Compound & Symmetry & System & Method & Remark & Result & measured \\
\hline
Cd3HgZn4S8 & Pm & Al atom occupying a Cd lattice site (site 3 of 3), substitution level 1/6 & r2SCAN & - & lattice constant a 6.901 Å; lattice constant b 3.944 Å; lattice constant c 13.24 Å; mean distance from the doped site to its 4 nearest neighbours 2.272 Å; change in volume per atom -0.809 % & - \\
MgSn4ZnO6 & Cm & - & HSE06+D3 & - & lattice constant a 16.12 Å; lattice constant b 5.388 Å; lattice constant c 4.807 Å; density 5.256 g/cm³; mean distance to the nearest neighbour 2.050 Å; β of the conventional cell 91.84 ° & - \\
Ta2Zn3Al3 & Pmmm & - & r2SCAN & - & lattice constant a 3.925 Å; lattice constant b 3.958 Å; lattice constant c 7.762 Å & - \\
TlSnCl3 & P-1 & - & r²SCAN+rVV10 & - & lattice constant a 4.111 Å; lattice constant b 8.458 Å; lattice constant c 8.514 Å & - \\
NbSe2Br2 & C2/m & - & HSE06+D3 & - & lattice constant a 6.641 Å; lattice constant b 11.62 Å; lattice constant c 7.305 Å; density 5.216 g/cm³; mean distance to the nearest neighbour 2.523 Å; β of the conventional cell 112.0 ° & a = 6.662, b = 11.677, c = 7.083 Å (293 K, X-ray diffraction, on the paper's own axes) \\
NaLa2FeO6 & R-3 & - & r2SCAN & - & lattice constant a 5.673 Å; lattice constant c 13.19 Å & - \\
InTaO4 & Pnc2 & Ga atom occupying an In lattice site, substitution level 1/4 & HSE06 & - & lattice constant a 5.165 Å; lattice constant b 4.748 Å; lattice constant c 5.721 Å; mean distance from the doped site to its 6 nearest neighbours 2.025 Å; change in volume per atom -3.142 % & - \\
TaNi5 & Cmmm & - & r2SCAN & - & lattice constant a 3.596 Å; lattice constant b 10.61 Å; lattice constant c 3.615 Å; density 11.43 g/cm³; mean distance to the nearest neighbour 2.493 Å; shortest distance between two atoms 2.458 Å & - \\
VMoSb4 & Cm & As substituting for Sb (next to 2 Mo, 3 Sb and 1 V), 1 in 24 & r2SCAN & - & lattice constant a 10.01 Å; lattice constant b 3.611 Å; lattice constant c 8.087 Å; mean distance from the doped site to its 6 nearest neighbours 2.751 Å; change in volume per atom -1.033 % & - \\
Ba3Sb2O & Pbam & Bi atom occupying a Sb lattice site (site 1 of 2), substitution level 1/16 & r2SCAN & - & lattice constant a 12.56 Å; lattice constant b 12.82 Å; lattice constant c 5.117 Å; mean distance from the doped site to its nearest neighbour 2.954 Å; change in volume per atom 0.296 % & - \\
Ba2ScPd4Sn3 & P-4m2 & - & r2SCAN & - & lattice constant a 4.663 Å; lattice constant c 11.21 Å & - \\
RbFeS2O8 & P-3 & - & r2SCAN & not the ground state & lattice constant a 4.877 Å; lattice constant c 8.303 Å & - \\
Ru6Pt & C2/m & - & PBEsol & - & lattice constant a 8.884 Å; lattice constant b 2.673 Å; lattice constant c 8.050 Å; density 14.00 g/cm³; mean distance to the nearest neighbour 2.639 Å; β of the conventional cell 95.78 ° & - \\
TbCuGe & P63mc & - & PBEsol & - & lattice constant a 4.202 Å; lattice constant c 7.235 Å; density 8.859 g/cm³; mean distance to the nearest neighbour 2.606 Å; shortest distance between two atoms 2.447 Å & a = 4.249 Å (polycrystal, 300 K, powder XRD) \\
Hf2Si & I4/mcm & Pt atom occupying a Hf lattice site, substitution level 1/16 & r2SCAN & - & lattice constant a 6.487 Å; lattice constant c 5.192 Å; mean distance from the doped site to its 15 nearest neighbours 3.142 Å; change in volume per atom -1.744 % & - \\
Ge3C2 & I-4m2 & In atom occupying a Ge lattice site (site 1 of 4), doped with 16.7% indium & r2SCAN & - & lattice constant a 3.368 Å; lattice constant c 25.67 Å; mean distance from the doped site to its 4 nearest neighbours 2.226 Å; change in volume per atom 6.214 % & - \\
RuAl3 & P4_2/mnm & - & r2SCAN & - & lattice constant a 6.490 Å; lattice constant c 6.552 Å & - \\
titanite-type CaGe2O5 & C2/c & Nb atom occupying a Ge lattice site (6-fold site), substitution level 1/8 & HSE06 & - & lattice constant a 6.621 Å; lattice constant b 8.877 Å; lattice constant c 7.014 Å; mean distance from the doped site to its 6 nearest neighbours 2.036 Å; change in volume per atom 3.013 % & - \\
Zr3SiN & Cmcm & Ge substituting for Si, 1 in 6 & r2SCAN & - & lattice constant a 3.472 Å; lattice constant b 11.14 Å; lattice constant c 8.611 Å; mean distance from the doped site to its 8 nearest neighbours 2.815 Å; change in volume per atom 0.277 % & - \\
ZnSbN & Cm & Al substituting for Zn (site 2 of 2), 1 in 10 & rVV10 & - & lattice constant a 8.105 Å; lattice constant b 3.359 Å; lattice constant c 10.89 Å; mean distance from the doped site to its 7 nearest neighbours 2.826 Å; change in volume per atom 0.921 % & - \\
CaPdPtGe2 & I-4m2 & - & r2SCAN & - & lattice constant a 4.320 Å; lattice constant c 10.09 Å; density 8.587 g/cm³; mean distance to the nearest neighbour 2.661 Å; shortest distance between two atoms 2.500 Å & - \\
In4Al3P6Sb & P1 & - & r2SCAN & - & lattice constant a 4.112 Å; lattice constant b 7.082 Å; lattice constant c 12.34 Å & - \\
Y4Sc3 & I4/mmm & - & PBEsol & - & lattice constant a 3.419 Å; lattice constant c 33.11 Å; density 4.209 g/cm³; mean distance to the nearest neighbour 3.312 Å; shortest distance between two atoms 3.199 Å & - \\
WNi2 & - & (110)-cut slab, approximately 11 Å thick, {111} in cubic notation & PBEsol & - & lattice constant a 4.452 Å; lattice constant b 7.632 Å; mean distance to the nearest neighbour 2.516 Å; height between the outermost atoms 8.380 Å & - \\